DFT results

With DFT-r2SCAN, we obtain for Sr2Ag (I4/mcm) a cell volume per atom of 38.2 Å³/atom.
With r2SCAN+U, we obtain for LiPm$_{2}$FeO$_{6}$ (R$\bar{3}$, #148) a cell volume per atom of 10.8 Å³/atom.
With r2SCAN+rVV10, we obtain for Rb$_{4}$OF$_{2}$ (Pbam, #55) a cell volume per atom of 23.7 Å³/atom.
With r2SCAN+rVV10, we obtain for TbTmGeCl$_{2}$ (P3m1, #156) a cell volume per atom of 25.6 Å³/atom.
With r2SCAN+rVV10, we obtain for CsRbAsP$_{2}$ (Fmmm, #69) a cell volume per atom of 33.6 Å³/atom.
With r2SCAN+rVV10, we obtain for Ba(NH$_{3}$)$_{2}$(BH$_{4}$)$_{2}$ (Pnc2, #30) a cell volume per atom of 9.5 Å³/atom. In the lab, it shows a volume of 10.42 Å³/atom (248 K, diffraction).
With r2SCAN+U+rVV10, we obtain for TlMnBr$_{6}$ (C2/m, #12) a cell volume per atom of 29.4 Å³/atom.
With DFT-r2SCAN, we obtain for TaMo$_{3}$BeB$_{3}$ (Amm2, #38) a cell volume per atom of 10.8 Å³/atom.
Calculations on Hf$_{4}$PtGe (P4/mcc, #124) with DFT-r2SCAN yield a cell volume per atom of 19.6 Å³/atom.
Calculations on La$_{3}$YS$_{4}$ (C2/m, #12) with DFT-r2SCAN yield a cell volume per atom of 24.4 Å³/atom.
Calculations on Y3Pd12Ga (P4/mmm) with DFT-r2SCAN yield a cell volume per atom of 16.6 Å³/atom.
Calculations on Tl$_{2}$YUSe$_{4}$ (P2/m, #10) with r2SCAN+rVV10 yield a cell volume per atom of 29.3 Å³/atom.
With DFT-r2SCAN, we obtain for CeDyS$_{3}$ (P2$_{1}$/m, #11) a cell volume per atom of 23.4 Å³/atom. As measured, CeDyS3 (Pnma) has a volume of 22.15 Å³/atom (diffraction).
With DFT-r2SCAN, we obtain for La4ZrN5 (I4) a cell volume per atom of 17.2 Å³/atom.
With DFT-r2SCAN, we obtain for Na$_{2}$NpTi$_{2}$S$_{6}$ (C2/m, #12) a cell volume per atom of 21.7 Å³/atom.
Calculations on Ag4Zn2In (P1) with DFT-r2SCAN yield a cell volume per atom of 17.1 Å³/atom.
With DFT-r2SCAN, we obtain for ScRu$_{2}$RhC (P4/mmm, #123) a cell volume per atom of 13.3 Å³/atom.
Calculations on Sr$_{8}$PdZn$_{2}$ (C2/m, #12) with r2SCAN+rVV10 yield a cell volume per atom of 44.1 Å³/atom.
Calculations on Y$_{2}$RhCu$_{3}$ (Fmmm, #69) with DFT-r2SCAN yield a cell volume per atom of 18.4 Å³/atom.
Calculations on C$_{13}$H$_{12}$N$_{4}$O (P$\bar{1}$, #2) with r2SCAN+rVV10 yield a cell volume per atom of 9.3 Å³/atom.
Calculations on Sc$_{8}$CoNi$_{2}$ (C2/m, #12) with DFT-r2SCAN yield a cell volume per atom of 19.4 Å³/atom.
Calculations on V$_{2}$Fe$_{2}$Au (P4/mbm, #127) with DFT-r2SCAN yield a cell volume per atom of 13.7 Å³/atom.
With DFT-r2SCAN, we obtain for La4Ga2Ge5 (P2/m) a cell volume per atom of 24.5 Å³/atom.
Calculations on Cs2KUCl6 (Fm-3m) with r2SCAN+U yield a cell volume per atom of 37.4 Å³/atom.
Calculations on RbMn$_{3}$Sb$_{5}$ (P6/mmm, #191) with r2SCAN+rVV10 yield a cell volume per atom of 26.1 Å³/atom.
With DFT-r2SCAN, we obtain for Sm$_{2}$Cr$_{2}$Fe$_{15}$ (R$\bar{3}$m, #166) a cell volume per atom of 13.9 Å³/atom.
Calculations on Cr$_{3}$CoIr$_{4}$ (I4/mmm, #139) with DFT-r2SCAN yield a cell volume per atom of 13.3 Å³/atom.
With DFT-r2SCAN, we obtain for Zr$_{10}$CrSb$_{5}$ (I422, #97) a cell volume per atom of 21.9 Å³/atom.
With DFT-r2SCAN, we obtain for SrNiPdSi$_{2}$ (I$\bar{4}$m2, #119) a cell volume per atom of 17.6 Å³/atom.
With DFT-r2SCAN, we obtain for Yb$_{3}$BiRu$_{4}$O$_{14}$ (R$\bar{3}$m, #166) a cell volume per atom of 11.9 Å³/atom.
Calculations on La$_{6}$AgGa$_{5}$ (Immm, #71) with DFT-r2SCAN yield a cell volume per atom of 27.1 Å³/atom.
Calculations on C2H6NO4RbS2 (P21/c) with r2SCAN+rVV10 yield a cell volume per atom of 11.8 Å³/atom. Experiment gives it a volume of 12.09 Å³/atom (diffraction).